First-principles data

crystal  symmetry  case  method  remark  result  experiment
Ba₄O₃  R3̄m  -  SCAN+rVV10  -  density of states within about 0.2 eV of the Fermi energy 0.367 states/eV per atom  -
Hf₂FeIr₃  Cmmm  +0.75% [001] uniaxial strain  HSE06 hybrid DFT  -  net spin moment 0.49 μ_B/atom  -
Y₃Sb₂Te  P3̄m1  -  r2SCAN meta-GGA  -  K_0 63 GPa  -
Sr₂MgRhO₆  R3̄  -  r2SCAN meta-GGA  -  lattice constant a 5.560 Å; lattice constant c 13.54 Å; density ρ 5.474 g/cm3; mean nearest-neighbour distance 2.072 Å  -
Zr₂FeIn₃  P6₃/mmc  at the lattice parameters of Zr₂FeAl₃  MACE-MPA-0 (machine-learned potential)  -  K_0 251 GPa  -
Ba₄Zn₂PNAs₂  Pm  -1.5% (001) biaxial strain, out-of-plane dimension fixed  DFT (PBEsol)  -  reciprocal of the direction-averaged inverse hole effective mass 0.264 mₑ; strain energy 4.122 meV/atom; ⟨σ_∥⟩ (tension positive) -1.568 GPa  -
Na₃ReO₄  Imm2  -  MACE-MPA-0+D3(BJ) (machine-learned potential)  without LO-TO splitting  highest Γ-point phonon frequency 891 cm⁻¹  -
K₂CO₃  P2₁/m  -  DFT (PBEsol)  -  calculated minimum direct energy gap 3.761 eV  -
Hf4ZrS9Te  P3m1  -0.5% biaxial strain in the (0001) plane  SCAN+rVV10  -  density of states within about 0.4 eV of the Fermi energy 0.170 states/eV per atom  -
CrPt₅  P4/mmm  ε_biax = +1% in the (001) plane  DFT (PBEsol)  doubtful  net spin moment 0.10 μ_B/atom  -
CsRbH₂Cl₄  I422  at 0.5 gigapascals  r2SCAN meta-GGA  -  volume 27.5 Å³/atom  -
Mn₄PtPdNi₂  Cmmm  at 10 gigapascals  DFT (PBEsol)  -  density of states within about 0.2 eV of the Fermi energy 1.321 states/eV per atom; spin polarization P close to the Fermi level 36.99 %; shear modulus (VRH average) 136.2 GPa; modulus of elasticity (Hill average) 348.6 GPa; largest local magnetic moment (spin contribution) 1.627 μB; isotropic Poisson ratio (VRH) 0.280  -
ScInS₃  P2/m  -  mBJ  -  effective mass of electrons 0.64 mₑ  -
Ta₂Ni₂Al  P4/mbm  -  EAM (force field)  -  shear modulus (VRH average) 68.86 GPa; modulus of elasticity (Hill average) 184.7 GPa; C11 272.0 GPa; C12 144.4 GPa; C13 168.1 GPa; C33 240.8 GPa  -
Rb₄OsO₄  C2/m  -  DFT-LDA  -  largest local magnetic moment (spin contribution) 1.239 μB  -
Ag₄Au₅Zn  P2/m  +1% axial strain along [100] at fixed cross-section  r2SCAN meta-GGA  -  mean nearest-neighbour distance 2.803 Å; minimum first-shell coordination distance d_min of Ag 2.859 Å; maximum first-shell Ag–neighbour separation r_max 3.145 Å  -
Ag₄In₃  I4mm  -  MACE-MPA-0 (machine-learned potential)  doubtful: it relaxed to a cell whose proportions differ from the given one's by over 8%  volume 21.1 Å³/atom  -
Mn₄NiAl₅  P4/mmm  ε_biax = +2% in the (100) plane  PET-OMat-S (machine-learned potential)  -  volume 13.4 Å³/atom  -
LuAlSi₂  P3̄m1  -  rev-vdW-DF2  -  density of states within about 0.2 eV of the Fermi energy 0.266 states/eV per atom  -
CrPt₂Cd  P4/mmm  -  HSE06 hybrid DFT  -  ΔH_f -0.45 eV/atom  -
CdZnTe₂  R3m  ε_biax = -2% in the (0001) plane  PET-OMat-S (machine-learned potential)  without LO-TO splitting  highest Γ-point phonon frequency 168 cm⁻¹  -
Ru₅CoPd₃Pt  Pmm2  -  MACE-MPA-0 (machine-learned potential)  -  lowest optical phonon frequency at Γ (imaginary shown as negative) 56.99 cm⁻¹  -
Co7Ge  Fm-3m  -  DFT (PBEsol)  -  density of states within about 0.2 eV of the Fermi energy 1.292 states/eV per atom; spin polarization P close to the Fermi level -66.81 %; largest local magnetic moment (spin contribution) 1.602 μB  -
FeCoNi  Pnma  -  HSE06 hybrid DFT  -  calculated bandgap 0.00 eV  -
GeHfO₃  P4mm  -  HLE17  -  calculated bandgap 2.25 eV  -
Ba₂FeNbO₆  Fm3̄m  -  r2SCAN meta-GGA  not the ground state  volume 13.4 Å³/atom  -
MgInSnAs  P4mm  -  DFT (PBEsol)  doubtful  avg. Fermi velocity v_F 7.235 10⁵ m/s  -
C₇H₉N  C2/c  -  r²SCAN+D3(BJ)  doubtful: two programs disagree under rVV10  volume 8.7 Å³/atom  volume 9.41 Å³/atom (150 K, diffraction)
Ba₂PbTiO₆  Fm3̄m  ε_biax = +3% in the (001) plane  DFT (PBEsol)  -  volume 14.6 Å³/atom  -
B2 MnPd  Pm-3m  -  DFT (PBEsol)  not the ground state  volume 14.5 Å³/atom  volume 15.63 Å³/atom (diffraction)
Au₂Sn₃Pb  P4₂/mcm  -  r2SCAN meta-GGA  doubtful: the k-mesh, or the interpolation on it, may be too coarse  density of states within about 0.4 eV of the Fermi energy 0.541 states/eV per atom  -
CaSn₂Se₃  P3̄m1  -  HSE06 hybrid DFT  -  lowest photon energy hν with α ≥ 10 μm⁻¹ 2.059 eV; optical reflectivity at a wavelength of 589 nm 40.80 %; refractive index n (λ = 589 nm) 4.469; imaginary refractive index (589 nm) 0.536; refractive index n (λ = 193 nm) 0.994; imaginary refractive index (193 nm) 1.919  -